Simulation summary

At the MACE-MPA-0 (machine-learned potential) level, ordered Cd0.5Zn0.5Sn0.5Ge0.5O2 (Pm) shows a Debye temperature from elastic wave velocities of 228.2 K.
At the SevenNet-0 (machine-learned potential) level, hexagonal MnCoGe (P63/mmc) (+3% uniaxial strain along [11-20]) shows a strain energy of 6.158 meV per atom and a σ_uniaxial (tensile > 0) of 5.297 GPa.
According to DFT (PBEsol), BaCuSbSe3 (P21/m) has a Debye temperature from elastic wave velocities of 227.1 K.
At the HSE06 hybrid DFT level, Ba2CaScSb2 (P-4m2) shows a single-crystal elastic constant C33 of 27.50 GPa, a single-crystal elastic constant C44 of 5.24 GPa and a ν_H of 0.280.
According to rVV10, AsF4 (P1) (at 6 GPa) (remark: without LO-TO splitting) has an ω_max(Γ) of 707 cm^-1.
According to HSE06 hybrid DFT, ScFeCo2C (P4/mmm) has a total magnetic moment per atom of 1.07 μ_B/atom.
According to DFT (PBEsol), MgHfPd2 (Fm-3m) (+3% biaxial strain in the (111) plane) (remark: without LO-TO splitting) has an ω_max(Γ) of 282 cm^-1.
According to DFT (PBEsol), NaCdTeI (R3m) (remark: doubtful: the cell is unstable against strain in DFT) has a single-crystal elastic constant C11 of 10.92 GPa, a single-crystal elastic constant C12 of 51.34 GPa, a single-crystal elastic constant C13 of 14.25 GPa, a single-crystal elastic constant C33 of 34.66 GPa and a single-crystal elastic constant C44 of -8.17 GPa.
According to HISS, LaAlSeS (Pm) (+1.6% biaxial strain in the (001) plane) (remark: without LO-TO splitting) has an ω_max(Γ) of 340 cm^-1.
According to mBEEF, IrCo3Al4 (P4/mmm) has a formation energy from the elements of -0.80 eV per atom.
According to HSE06 hybrid DFT, Ag3Al (Cmmm) (on the lattice of Zn3Al) (remark: doubtful: it relaxed to a cell whose proportions differ from the given one's by over 8%) has a near-Fermi-level density of states (DOS, window half-width ≈ 0.2 eV) of 0.205 states/eV per atom and an avg. Fermi velocity v_F of 12.50 10⁵ m/s.
According to HSE06 hybrid DFT, RbCd5 (P6/mmm) (remark: doubtful: it includes the strain energy of another functional's geometry) has a formation energy from the elements of -0.04 eV per atom.
At the r2SCAN meta-GGA level, HfIrCuIn (F-43m) shows a cell volume per atom of 16.7 Å^3/atom.
According to MACE-MPA-0 (machine-learned potential), coloradoite (mercury telluride) (-3% biaxial strain in the (001) plane) has a minimum optical phonon frequency ω_min at the Γ point (imaginary modes negative) of 98.48 cm^-1.
According to DFT (PBEsol), La2CuAl (Pmm2) has a ν_H of 0.278, a v_L (polycrystal) of 3.680 km/s, a shear sound speed (polycrystalline) of 2.039 km/s and a Debye temperature from elastic wave velocities of 235.7 K.
According to PET-OMat-S (machine-learned potential), ZrSc7Bi4 (I-42m) (on the lattice of ZrSc7Sb4) has a minimum optical phonon frequency ω_min at the Γ point (imaginary modes negative) of 54.96 cm^-1.
According to r2SCAN meta-GGA, Zn2GaNO2 (Cmc2_1) has a hole conductivity effective mass (directional harmonic mean) of 0.664 m0.
At the HLE16 level, AgCd2InS4 (I-42m) (-4.5% biaxial strain in the (001) plane) shows a mean electronic dielectric constant ε_∞ of 4.608 and a mean long-wavelength refractive index of 2.147.
Experiment gives Ca2AuN (Cmcm) a volume of 19.89 Å³/atom (diffraction). According to DFT (PBEsol), Ca2AuN (R-3m) has a cell volume per atom of 19.6 Å^3/atom.
According to DFT (PBEsol), Au6SnSb (Fm-3m) has a K_0 of 131 GPa.
According to SevenNet-l3i5 (machine-learned potential), Hf3WO8 (Immm) (on the lattice of Ir3WO8) has a minimum optical phonon frequency ω_min at the Γ point (imaginary modes negative) of -152.5 cm^-1.
At the revPBE0 level, FrLuTe2 (P63/mmc) shows a calculated VBM–CBM gap of 2.78 eV.
According to HSE06 hybrid DFT, MgZnAl (F-43m) (remark: without LO-TO splitting) has an ω_max(Γ) of 237 cm^-1.
At the DFT (PBEsol) level, YZrO2 (P4/mmm) (remark: without LO-TO splitting) shows an ω_max(Γ) of 442 cm^-1.